Computed values

crystal, space group, system, theory, remark, result, measured
gamma-AlH3, -, -, DFT-LDA, -, theoretical widest gap near the Fermi level 2.686 eV; theoretical gap between filled and empty levels 2.686 eV, "AlH3 (R-3c): optical gap = 3.72 eV (powder, UV-vis diffuse reflectance absorption edge)"
Ga4Se3S, "P3m1, no. 156", "neutral vacancy on the S sublattice, 32-atom cell, from the pure elements", vdW-DF-cx, doubtful: it includes the strain energy of another functional's geometry, formation energy 3.3 eV, -